Simulation summary

formula; space group; system; measured; functional; remark; result
Ca3NF3; P21/m; -; -; SevenNet-0 (machine-learned potential); -; cell volume per atom 16 Å³/atom
SbS₂; C2/m, No. 12; +1% (001) biaxial strain, out-of-plane dimension fixed; -; DFT-LDA; -; "E_strain 1.421 meV/atom; average of the two in-plane principal stresses (tension taken as positive) 1.009 GPa"
YGeNO₂; Imma, No. 74; -; -; HSE06 hybrid DFT; -; "calculated direct band gap 2.949 eV; directionally averaged hole effective mass (harmonic mean) 0.732 mₑ"
Ba3OS2; P-3m1; -; -; MACE-MPA-0 (machine-learned potential); -; cell volume per atom 29 Å³/atom
In₂Al₄As₃PSb₂; C2, No. 5; -; -; PET-MAD-S 1.6 (machine-learned potential); -; B0 60 GPa
8H-carborundum; -; -1.5% [0001] uniaxial strain; unstrained SiC (8-layer polytype, P63mc): volume 10.34 Å³/atom (diffraction); Vashishta (force field); -; cell volume per atom 10 Å³/atom
hafnium disilicide; P6₂22, No. 180; -; HfSi2 (Cmcm): density 8.03 g/cm³ (theoretical density); r2SCAN meta-GGA; -; "ρ 8.116 g cm⁻³; nearest-neighbor distance averaged over all atoms 2.669 Å; lattice constant a 4.933 Å; cell parameter along the c axis 6.836 Å; avg. NN distance at the Hf site (10 neighbors) 2.791 Å"
zirconium vanadium iodide (ZrVI₆); P3̄1m, No. 162; under an applied pressure of 2 GPa; -; mBJ; not the ground state; magnetic moment 0.2 μ_B/atom
rock-salt baria; -; +0.8% [001] uniaxial strain; unstrained BaO (Fm-3m): highest zone-centre phonon 146 cm⁻¹ (infrared TO mode); r2SCAN meta-GGA; without LO-TO splitting; highest phonon wavenumber at q = 0 (without LO–TO splitting) 111 cm⁻¹
ordered Ti₀.₈Zr₀.₂; I4/m, No. 87; -; -; r2SCAN+D3(BJ)+SOC; -; formation energy from the elements 0.1 eV per atom
In-Ti-Rh compound In₃TiRh₄; P4/mmm, No. 123; -; -; vdW-DF; -; electronic DOS in a window of about ±0.2 eV centered on the Fermi energy 0.493 states/eV per atom
Sc₃As₂S; Immm, No. 71; -3% (100) biaxial strain; -; MS0; -; cell volume per atom 19 Å³/atom
palladium tin phosphide (Pd₅SnP); P4/mmm, No. 123; -; -; HSE06 hybrid DFT; -; calculated band gap 0.0 eV
GaB₃As₃P; P3m1, No. 156; -; -; PET-OMAD-S (machine-learned potential); -; formation energy from the elements 0.0 eV per atom
La-Pd-Au compound LaPd₃Au₂; P6/mmm, No. 191; -; -; HSE06 hybrid DFT; -; electronic DOS in a window of about ±0.2 eV centered on the Fermi energy 0.240 states/eV per atom
hafnium platinum selenide (Hf₃PtSe₈); P3̄m1, No. 164; -0.8% (0001) biaxial strain; -; HSE06+D3(BJ); -; cell volume per atom 23 Å³/atom
scandium sesquiselenide; R3̄c, No. 167; -; -; DFT (PBEsol); -; cell volume per atom 24 Å³/atom
Cu2SnTe3; Imm2; +0.8% biaxial strain in the (001) plane; -; DFT (PBEsol); without LO-TO splitting; highest phonon wavenumber at q = 0 (without LO–TO splitting) 182 cm⁻¹
gold ruthenium bromide (Au₂RuBr₆); R3̄, No. 148; using the Ag₂RuBr₆ cell parameters; -; DFT (PBEsol); -; magnetic moment 0.1 μ_B/atom
TlSeS; P2₁/c, No. 14; -; -; r2SCAN meta-GGA; without LO-TO splitting; highest phonon wavenumber at q = 0 (without LO–TO splitting) 315 cm⁻¹
ordered Si₀.₅Ge₀.₅; Pmma, No. 51; +3% (010) biaxial strain; Si0.5Ge0.5 (alloy, amorphous): optical gap 1.45 eV (film, hydrogenated a-Si,Ge:H, about 50 at.% Ge, glow discharge, Tauc plot); revM11; -; calculated band gap 4.2 eV
strontium platinum hydride (Sr₂PtH₄); I4/mmm, No. 139; +2% (001) biaxial strain, out-of-plane dimension fixed; -; HSE06 hybrid DFT; -; "nearest-neighbor distance averaged over all atoms 2.106 Å; shortest Sr–X distance (X in the first shell) 2.446 Å; maximum distance from Sr to its first-shell neighbors 2.795 Å"
Zr₂SSeTe₂; P3m1, No. 156; -2% (0001) biaxial strain; -; rVV10; -; cell volume per atom 27 Å³/atom
InGa₂P₂Sb; Cm, No. 8; -; -; SG4; -; cell volume per atom 24 Å³/atom